Computed values

Task: estimate the r2SCAN+rVV10 result for Cs3U2S7 (C2/m).
Answer: formation energy from the elements -1.57 eV per atom

Task: estimate the r2SCAN+rVV10 with HSE06 band edges result for P-4m2 CdZnTe2(001) [zincblende (100)] on R3m GeTe(11-20) (remark: this method missed its lab check).
Answer: band offset VBM(CdZnTe2) − VBM(GeTe) -0.20 eV

Q: What does HSE06 with spin–orbit coupling give for holes in La2Pd2O5 (P4_2/m) (remark: The holes are so heavy that they may hop rather than move in bands, which the calculation assumes)?
A: The thermopower at 300 K for a doping level of 1e+18 cm⁻³ is 720 uV/K, the thermopower at 300 K for a doping level of 1e+19 cm⁻³ is 522 uV/K, the thermopower at 300 K for a doping level of 1e+20 cm⁻³ is 324 uV/K and the thermopower at 300 K for a doping level of 1e+21 cm⁻³ is 125 uV/K.

Q: What does r2SCAN with spin–orbit coupling give for FeNi14Si (P4/mmm)?
A: The Fe orbital magnetic moment (spin quantization axis along c) is 0.051 Bohr magnetons, the Si orbital magnetic moment (spin quantization axis along c) is -0.002 Bohr magnetons, the mL(Fe) with spins along the a direction is 0.050 Bohr magnetons and the mL(Si) with spins along the a direction is -0.002 Bohr magnetons.

Q: What does hybrid DFT (HSE06) give for F on O's site next to interstitial H in alpha-quartz GeO2 (P3121)?
A: The net magnetic moment of the defect with charge +2 is 0 Bohr magnetons and the net magnetic moment of the defect with charge 0 is 0 Bohr magnetons.

Task: estimate the DFT (r2SCAN) result for the Mössbauer signal from 197Au nuclei in Pd5AuP (P4/mmm).
Answer: quadrupole splitting ΔEQ of Au 0.27 mm/s, Vzz at the Au nucleus 2.53 ×10²¹ V/m² and EFG asymmetry parameter η at the Au site 0.00

Task: estimate the DFT (r2SCAN) result for CaPtCu (Imma).
Answer: Vzz at the Pt nucleus -34.7 ×10²¹ V/m² and EFG asymmetry parameter η at the Pt site 0.36

Task: estimate the r2SCAN with spin–orbit coupling result for Y3FeC3 (Cmcm).
Answer: mL(Fe) with spins along the a direction 0.032 Bohr magnetons

Task: estimate the r2SCAN with HSE06 band edges result for oxygen-site fluorine in CuNb13O33 (C2/m) (4i position, fractional coordinates 0.2, 0, 0.53) (remark: further charges may be stable; By its imaginary polar vibration the perfect crystal would distort at 0 K, and these numbers are for the undistorted form).
Answer: charge-state transition level (1+/0) referenced to the VBM 1.97 eV and charge-state transition level (1+/0) under the CBM 0.00 eV

Task: estimate the hybrid DFT (HSE06) result for interstitial nickel in N18.18O45.45Si36.36 glass (remark: this method missed its lab check in oxides; a learned potential made the glass; HSE06 spreads holes too much in silica).
Answer: σ[ε_vert(+1→0) − E_VBM] over sites 0.47 eV

Task: estimate the HSE06 with spin–orbit coupling result for holes in LaBiO4 (C2/c).
Answer: thermopower at 300 K for a doping level of 1e+18 cm⁻³ 726 uV/K, thermopower at 300 K for a doping level of 1e+19 cm⁻³ 528 uV/K, thermopower at 300 K for a doping level of 1e+20 cm⁻³ 332 uV/K and thermopower at 300 K for a doping level of 1e+21 cm⁻³ 154 uV/K

Task: estimate the r2SCAN+rVV10 result for BaLaGa (P4/nmm).
Answer: average Bader volume per Ba atom 43.0 Å^3, average Bader volume per La atom 28.4 Å^3 and average Bader volume per Ga atom 36.8 Å^3

Task: estimate the DFT (r2SCAN) result for La3PtZn3 (Imm2).
Answer: Vzz at the Pt nucleus 41.2 ×10²¹ V/m² and EFG asymmetry parameter η at the Pt site 0.02

Task: estimate the r2SCAN with spin–orbit coupling result for Fe6IrPt (P4/mmm).
Answer: Ir orbital magnetic moment (spin quantization axis along c) 0.107 Bohr magnetons, Pt orbital magnetic moment (spin quantization axis along c) 0.126 Bohr magnetons, mL(Ir) with spins along the a direction 0.098 Bohr magnetons and mL(Pt) with spins along the a direction 0.116 Bohr magnetons

Q: What does HSE06 with spin–orbit coupling give for electrons in ScInSe2 (R-3m)?
A: The thermopower at 600 K for a doping level of 1e+18 cm⁻³ is -145 uV/K.

Q: What does r2SCAN with HSE06 band edges give for Ge on B's site in Li3BO3 (P21/c) (in the growth that favours it most) (remark: further charges may be stable)?
A: The midgap formation energy is 2.17 eV.

Task: estimate the DFT (r2SCAN) result for the Mössbauer signal from 193Ir nuclei in La2IrCu (P4/mmm).
Answer: quadrupole splitting ΔEQ of Ir -0.34 mm/s, Vzz at the Ir nucleus -2.20 ×10²¹ V/m² and EFG asymmetry parameter η at the Ir site 0.00

Q: What does HSE06 with spin–orbit coupling give for CaAgSeF (P4/nmm)?
A: The intrinsic charge-carrier density (ni, 900 K) is 3.4e+14 per cm³.

Task: estimate the r2SCAN with spin–orbit coupling result for SnVF4 (C2/c).
Answer: anisotropy constant K 0.13 MJ/m³ and MAE 0.071 meV per magnetic atom

Task: estimate the DFT (r2SCAN) result for Sr2(CN2)F2 (P-3m1) (300 K).
Answer: lattice contribution to the thermal conductivity 7.1 W/(m·K), monoisotopic lattice thermal conductivity 7.1 W/(m·K), κ_lat (grain size 100 nm) 5.1 W/(m·K), lattice thermal diffusivity 3.7 mm²/s and anharmonic phonon line width in % of frequency (heat-capacity-weighted average) 2.2

Q: What does DFT (r2SCAN) give for Ni2PtSn (P4/mmm)?
A: The Vzz at the Pt nucleus is -18.9 ×10²¹ V/m² and the EFG asymmetry parameter η at the Pt site is 0.00.

Q: What does GW (G0W0@r2SCAN) give for AgNbO(SeO3)2 (Cmcm)?
A: The theoretical electronic band gap is 3.69 eV.
In experiments on it, the band gap is 3.12 eV (powder, 295 K, diffuse reflectance).

Task: estimate the DFT (r2SCAN) result for LaNi4Ag (F-43m).
Answer: spin-wave stiffness constant D 655 meV Å² and exchange stiffness 4.4 pJ/m

Q: What does GW (G0W0@r2SCAN) give for Cs2KCrF6 (Fm-3m)?
A: The energy separation between the spin-up and spin-down conduction band minima is 0.54 eV.

Task: estimate the r2SCAN+U result for EuBi2S4 (Pnma).
Answer: paramagnetic Curie temperature θp 5.2 K

Q: What does r2SCAN with HSE06 band edges give for interstitial H in BaCaO2 (Pnma) (in the growth that favours it most) (remark: further charges may be stable)?
A: The midgap formation energy is 0.79 eV.

Task: estimate the HSE06 with spin–orbit coupling result for conduction electrons in ZnHfN2 (I4_1/amd).
Answer: (PF/τ)_max (300 K, abs(S) ≥ 100 μV/K) 4.3 ×10¹⁰ W/(m K² s)

Task: estimate the DFT (r2SCAN) result for CaPt2Au3 (P6/mmm).
Answer: Vzz at the Pt nucleus -10.3 ×10²¹ V/m² and EFG asymmetry parameter η at the Pt site 0.00

Q: What does DFT (r2SCAN) give for TaNbAuC (R3m)?
A: The Vzz at the Au nucleus is -38.6 ×10²¹ V/m², the EFG asymmetry parameter η at the Au site is 0.00, the absolute value of the nuclear quadrupole coupling constant of gold is 510 MHz and the highest pure quadrupole resonance frequency of gold is 255 MHz.

Q: What does r2SCAN+rVV10 give for hcp thulium (P6_3/mmc) (remark: 4f moments left out)?
A: The total magnetic moment per atom is 0.59 μ_B/atom.
In the lab, it shows a saturation moment per atom of 7.14 μB (extrapolated to 0 K).

Task: estimate the DFT (r2SCAN) result for Li2MgPaS4 (I-4m2).
Answer: average Bader volume per Li atom 3.9 Å^3, average Bader volume per Mg atom 6.0 Å^3, average Bader volume per Pa atom 19.5 Å^3 and average Bader volume per S atom 31.3 Å^3

Q: What does DFT (r2SCAN) give for BiAuOTe (P4/nmm)?
A: The Vzz at the Bi nucleus is -4.95 ×10²¹ V/m², the absolute value of the nuclear quadrupole coupling constant of bismuth is 50.5 MHz, the highest pure quadrupole resonance frequency of bismuth is 8.41 MHz, the Vzz at the Au nucleus is 2.01 ×10²¹ V/m² and the EFG asymmetry parameter η at the Au site is 0.00.